Calculations on Ni4CuSe8 (F-43m) with PET-OMat-S (machine-learned potential) yield a longitudinal acoustic velocity (polycrystalline average) of 3.793 km/s, a polycrystalline transverse sound velocity of 1.888 km/s and a Debye temperature from elastic constants of 234.0 K.
Calculations on NbCd3 (Pm-3m) with MACE-MPA-0 (machine-learned potential) yield a longitudinal acoustic velocity (polycrystalline average) of 4.356 km/s, a polycrystalline transverse sound velocity of 2.412 km/s and a Debye temperature from elastic constants of 297.0 K.
With GGA-PBEsol, we obtain for CsTmO2 (R-3m) (on the lattice of RbTmO2) a longitudinal acoustic velocity (polycrystalline average) of 4.729 km/s, a polycrystalline transverse sound velocity of 2.482 km/s and a Debye temperature from elastic constants of 326.3 K.
With MACE-MPA-0 (machine-learned potential), we obtain for Ta2MoMn (Fm-3m) a longitudinal acoustic velocity (polycrystalline average) of 5.436 km/s, a polycrystalline transverse sound velocity of 2.712 km/s and a Debye temperature from elastic constants of 361.6 K.
Calculations on antiperovskite Y3TlC (Pm-3m) with r²SCAN yield a longitudinal acoustic velocity (polycrystalline average) of 5.116 km/s, a polycrystalline transverse sound velocity of 3.227 km/s and a Debye temperature from elastic constants of 368.2 K.
With GGA-PBEsol, we obtain for Fe4PtPdNi2 (Cmmm) (at 10 GPa) a longitudinal acoustic velocity (polycrystalline average) of 5.981 km/s, a polycrystalline transverse sound velocity of 3.124 km/s and a Debye temperature from elastic constants of 459.7 K.
With PET-OMat-S (machine-learned potential), we obtain for MnNbZn4 (F-43m) a longitudinal acoustic velocity (polycrystalline average) of 4.832 km/s, a polycrystalline transverse sound velocity of 2.803 km/s and a Debye temperature from elastic constants of 378.1 K.
Calculations on Ta6IrRh (Pm-3) with MACE-MPA-0 (machine-learned potential) yield a longitudinal acoustic velocity (polycrystalline average) of 5.012 km/s, a polycrystalline transverse sound velocity of 2.329 km/s and a Debye temperature from elastic constants of 303.9 K.
With GGA-PBEsol, we obtain for ReSTe (F-43m) a longitudinal acoustic velocity (polycrystalline average) of 3.963 km/s, a polycrystalline transverse sound velocity of 2.259 km/s and a Debye temperature from elastic constants of 270.9 K.
With PET-OMAD-S (machine-learned potential), we obtain for Cu3PS4 (P-43m) a longitudinal acoustic velocity (polycrystalline average) of 5.656 km/s, a polycrystalline transverse sound velocity of 2.781 km/s and a Debye temperature from elastic constants of 363.4 K.
Calculations on Mn2Ir4TlAl (P4/mmm) with GGA-PBEsol (remark: not the ground state) yield a longitudinal acoustic velocity (polycrystalline average) of 4.696 km/s, a polycrystalline transverse sound velocity of 2.457 km/s and a Debye temperature from elastic constants of 336.5 K.
Calculations on Ni2Cu3 (Immm) with GGA-PBEsol yield a longitudinal acoustic velocity (polycrystalline average) of 5.599 km/s, a polycrystalline transverse sound velocity of 2.847 km/s and a Debye temperature from elastic constants of 428.9 K.
Calculations on Sr2AlNbO6 (Fm-3m) with SevenNet-l3i5 (machine-learned potential) yield a longitudinal acoustic velocity (polycrystalline average) of 7.396 km/s, a polycrystalline transverse sound velocity of 4.171 km/s and a Debye temperature from elastic constants of 599.4 K.
Calculations on Re7Fe (Fm-3m) (on the lattice of Mn7Fe) with MACE-MPA-0 (machine-learned potential) yield a longitudinal acoustic velocity (polycrystalline average) of 7.670 km/s, a polycrystalline transverse sound velocity of 3.617 km/s and a Debye temperature from elastic constants of 543.5 K.
Calculations on Sr3ZnO4 (Pm-3m) with MACE-MPA-0 (machine-learned potential) yield a longitudinal acoustic velocity (polycrystalline average) of 5.870 km/s, a polycrystalline transverse sound velocity of 3.492 km/s and a Debye temperature from elastic constants of 456.5 K.
Calculations on Mn4N (Pm-3m) with r²SCAN (remark: doubtful) yield a longitudinal acoustic velocity (polycrystalline average) of 5.526 km/s, a polycrystalline transverse sound velocity of 2.950 km/s and a Debye temperature from elastic constants of 420.4 K.
Calculations on Heusler TiCo2Al (Fm-3m) with MACE-MPA-0 (machine-learned potential) yield a longitudinal acoustic velocity (polycrystalline average) of 7.071 km/s, a polycrystalline transverse sound velocity of 3.842 km/s and a Debye temperature from elastic constants of 551.6 K.
With SevenNet-l3i5 (machine-learned potential), we obtain for AsCu3 (Pm-3m) a longitudinal acoustic velocity (polycrystalline average) of 3.953 km/s, a polycrystalline transverse sound velocity of 1.080 km/s and a Debye temperature from elastic constants of 155.3 K.
With GGA-PBEsol, we obtain for Ni3Ag2Cu2 (C2/m) a longitudinal acoustic velocity (polycrystalline average) of 4.988 km/s, a polycrystalline transverse sound velocity of 2.383 km/s and a Debye temperature from elastic constants of 344.8 K.
Experimentally, VPd3 (I4/mmm) has a longitudinal speed of sound of 5.14 km/s (by ultrasonic measurement, on a polycrystal) and a transverse speed of sound of 2.664 km/s (polycrystal, ultrasonic). With r²SCAN, we obtain for VPd3 (P6_3/mmc) a longitudinal acoustic velocity (polycrystalline average) of 4.932 km/s, a polycrystalline transverse sound velocity of 2.412 km/s and a Debye temperature from elastic constants of 331.0 K.
With MACE-MPA-0 (machine-learned potential), we obtain for AuCu3-type GdSn3 (remark: not the ground state) a longitudinal acoustic velocity (polycrystalline average) of 3.341 km/s, a polycrystalline transverse sound velocity of 1.601 km/s and a Debye temperature from elastic constants of 180.1 K.
Calculations on Co4SiGe (Pmc21) with GGA-PBEsol yield a longitudinal acoustic velocity (polycrystalline average) of 6.548 km/s, a polycrystalline transverse sound velocity of 3.489 km/s and a Debye temperature from elastic constants of 527.1 K.
With PET-OMat-S+D3(BJ) (machine-learned potential), we obtain for HfMnRhGe (F-43m) a longitudinal acoustic velocity (polycrystalline average) of 5.232 km/s, a polycrystalline transverse sound velocity of 2.795 km/s and a Debye temperature from elastic constants of 383.7 K.
With GGA-PBEsol, we obtain for Cr8Co6PdPt (P2/m) (on the lattice of Ti8Co6PdPt) a longitudinal acoustic velocity (polycrystalline average) of 5.195 km/s, a polycrystalline transverse sound velocity of 3.020 km/s and a Debye temperature from elastic constants of 420.1 K.